- NaLaTi2O6 in P4/mmm: DFT (PBEsol) D_calc 5.064 g/cm³, average nearest-neighbor distance 2.079 Å, lattice constant a 3.855 Å, lattice constant c 7.801 Å, avg. NN distance at the Ti site (6 neighbors) 1.943 Å
- ruthenium mercury carbide Ru3HgC in Pm-3m, uniaxially strained by -2% along [110]: PET-OMat-S (machine-learned potential) volume 13.7 A^3/atom
- cubic double perovskite Sr2MnMoO6: DFT (PBEsol) (remark: doubtful) heat of formation -2.48 eV atom⁻¹
- CrTi6C4Al in P-6m2: DFT (PBE) DOS near E_F (about ±0.4 eV) 0.445 states/eV per atom, degree of spin polarisation around E_F 5.97 %, maximum local spin moment 2.519 μ_B
- Ga4SeS3 in P3m1, +1% biaxial strain in the (0001) plane: PBE+D3(BJ) average electron effective mass 0.17 m₀
- Hf2MoMnAl2 in Amm2: PET-OMat-S (machine-learned potential) heat of formation -0.34 eV atom⁻¹
- magnesium zinc oxide Mg2Zn3O5 in R3m, uniaxially strained by -2% along [0001]: rigid-ion Morse (force field) volume 11.7 A^3/atom
- zircon-type hafnium silicate, uniaxially strained by +1.2% along [100]: PET-MAD-S 1.6 (machine-learned potential) volume 10.9 A^3/atom; vs experiment: unstrained HfSiO4 (I41/amd): volume 10.73 Å³/atom (diffraction)